Compound & Symmetry & Functional & V/N [Å3/atom] & lab value \\
\hline
BaSc2OF6 & Cmmm & DFT-r2SCAN & 14.0 & - \\
Ba6NiSnGe & Immm & DFT-PBE & 41.1 & - \\
Rb2BaC4 & P-3m1 & DFT-r2SCAN & 26.8 & - \\
(C4H8O2)(C2I4) & P-1 & r²SCAN+D4 & 16.6 & - \\
K3CuF5 & C2/c & DFT-r2SCAN & 16.2 & - \\
Na2ThS3 & R-3 & HSEsol & 24.4 & - \\
YNi2Ge2 & I4/mmm & DFT-r2SCAN & 15.9 & - \\
K2BaO2 & P42/nmc & DFT-HSE06 & 24.0 & - \\
CsTa(BO3)2 & R-3m & DFT-r2SCAN & 14.3 & CsTa(BO3)2 (Pmn21): volume 14.41 Å³/atom (diffraction) \\
MnAuSn & F-43m & DFT-PBE & 21.6 & - \\
CsIn4I5 & R-3m & r²SCAN+rVV10 & 43.6 & - \\
Na2PdI4 & P4/mmm & r²SCAN+rVV10 & 35.4 & - \\
EuPt2In & Cmc21 & DFT-PBE & 21.4 & - \\
ZrNi2Be3 & P6/mmm & DFT-r2SCAN & 11.2 & - \\
Ca3AgRuO6 & C2/c & DFT-r2SCAN & 13.0 & - \\
Cs2TlSbCl6 & R-3 & r²SCAN+rVV10 & 34.5 & - \\